With HSE06 hybrid DFT, we obtain for HfTiCrSi2 [Cmmm] a computed electronic band gap of 0.00 eV.
With HISS, we obtain for the (001) face of titanium diselenide (TiSe2) [Fd-3m] (10.0 Å slab) (remark: doubtful: it includes the strain energy of another functional's geometry) a surface energy σ of 0.35 J m⁻².
Calculations on a neutral Cu interstitial defect (Cu(i)) in SnGe4O9 [C2] (28-atom host supercell) with mBJ yield a net spin magnetic moment per cell of 1 Bohr magnetons and a largest local spin magnetic moment μ_spin of 0.185 Bohr magnetons.
Calculations on Ru2GeSn [P4/mmm] with v2-sregTM yield a density of electronic states g(E) within roughly 0.2 eV on either side of the Fermi level of 0.219 states/eV per atom and an average band velocity magnitude at EF of 6.055 10⁵ m/s.
Calculations on Na2AgI2Cl [Immm] with HSE06 hybrid DFT (remark: doubtful: it includes the strain energy of another functional's geometry) yield an excess enthalpy over a mechanical mixture of Immm Na2AgCl3 and Immm Na2AgI3 of -0.059 meV atom⁻¹.
With DFT (PBEsol), we obtain for Ti2TaNbC3 [R3m] an E_f of -0.75 eV per atom.
With r2SCAN+SOC, we obtain for a neutral Al-on-Ru antisite defect (Al(Ru)) (8-fold site) in Ru3CuAl4 [Pmmm] (32-atom cell, μi = μi(pure element)) (remark: doubtful: it includes the strain energy of another functional's geometry) a defect formation enthalpy ΔHf of 1.31 eV.
Calculations on Mg9Zr3ZnCu23 [P31m] with HSE06 hybrid DFT yield a density of electronic states g(E) within roughly 0.4 eV on either side of the Fermi level of 0.345 states/eV per atom.
Calculations on RhSn2 [I4/mcm] with rev-vdW-DF2 (remark: doubtful: it includes the strain energy of another functional's geometry) yield an E_f of -0.43 eV per atom.
Calculations on Mo substituting for Ni in 2H-BaNiO3 [P63/mmc] (12.5% Mo) with HSE06 hybrid DFT yield a computed largest Eg near the Fermi energy of 2.464 eV, a computed highest occupied to lowest unoccupied eigenvalue gap of 2.464 eV, a net spin magnetic moment per cell of 2 Bohr magnetons and a largest local spin magnetic moment μ_spin of 0.831 Bohr magnetons.
Calculations on Ba2SrCaSeS3 [Pm] with HSE06 hybrid DFT yield a density ρ of 4.023 g/cm³, an average nearest-neighbour interatomic distance of 3.034 angstrom, a lattice parameter along the a axis of 7.593 angstrom, a lattice parameter b of 4.373 angstrom, a c-axis lattice parameter of 7.617 angstrom and a conventional-cell β of 109.5 °.
With r2SCAN+SOC, we obtain for the (110) surface of PdSn [Pnma] (8.3 Å film) (remark: doubtful: it includes the strain energy of another functional's geometry) a surface energy σ of 1.16 J m⁻².
Calculations on Y8IrZn2 [C2/m] with r2SCAN meta-GGA yield an average volume per atom of 26.7 Å3/atom.
Calculations on Si substituting for Mo in wolframite-type NiMoO4 [P2/c] (1 in 4) with r2SCAN meta-GGA (remark: not the ground state) yield a net spin magnetic moment per cell of 6 Bohr magnetons and a largest local spin magnetic moment μ_spin of 1.545 Bohr magnetons.
Calculations on the neutral Al vacancy (V(Al)) (next to 1 Br) in Al2Te2ClBr [Cm] (36-atom host supercell) with HSE06+D3(BJ) yield a computed largest Eg near the Fermi energy of 1.956 eV and a computed highest occupied to lowest unoccupied eigenvalue gap of 0.000 eV.
With r2SCAN meta-GGA, we obtain for CdHg2Se2Te [Cmc21] (remark: doubtful: the gap is so narrow that the bands may be crossed or inverted) a computed electronic band gap of 0.04 eV.
Calculations on a Sb dopant on a Ga site (Sb(Ga)) in rhombohedral lanthanum gallate (1/6 substitution) with vdW-DF3-opt2 (remark: doubtful: it includes the strain energy of another functional's geometry) yield an energy of substitution of 3.78 eV.
Calculations on Sn4Ge3Si3 [Imm2] with DFT-LDA yield an incompressibility of 64 GPa.
With r2SCAN+SOC, we obtain for an Ag dopant on an Au site (Ag(Au)) (12-fold site) in MgAu5Al [P4/mmm] (1/20 substitution) a density of electronic states g(E) within roughly 0.4 eV on either side of the Fermi level of 0.274 states/eV per atom.
With DFT (PBEsol), we obtain for an O dopant on a N site (O(N)) (site 3 of 3) in WMo4N5 [P-6m2] (1/20 substitution) (remark: doubtful) an energy of substitution of -0.16 eV.
Calculations on PbSe [C2/m] with rev-vdW-DF2 yield an average volume per atom of 33.1 Å3/atom. Experimentally, PbSe (Fm-3m) has a volume of 28.67 Å³/atom (298 K, diffraction).
With TASK, we obtain for a 2D sheet of LaH2Cl [R-3m] (1-layer) a CBM depth below vacuum of 3.16 eV.
Calculations on a sheet of 16H polytype of CdI2 [P63mc] (1 layer) with r2SCAN+rVV10 yield an ionization energy of 6.68 eV.
With PET-MAD-S 1.6 (machine-learned potential), we obtain for Fr4Na3LiTe4 [I-42m] a shear modulus (VRH average) of 6.08 GPa, a Young's modulus (Voigt–Reuss–Hill average) of 15.85 GPa, a max. Γ phonon freq. (computed cell) of 233.8 cm-1, an excess enthalpy over a mechanical mixture of P4/nmm FrNaTe and P4/nmm FrLiTe of 6.910 meV atom⁻¹, a Voigt-Reuss-Hill Poisson ratio ν_VRH of 0.304 and a polycrystalline longitudinal elastic wave velocity vl of 2.061 km/s.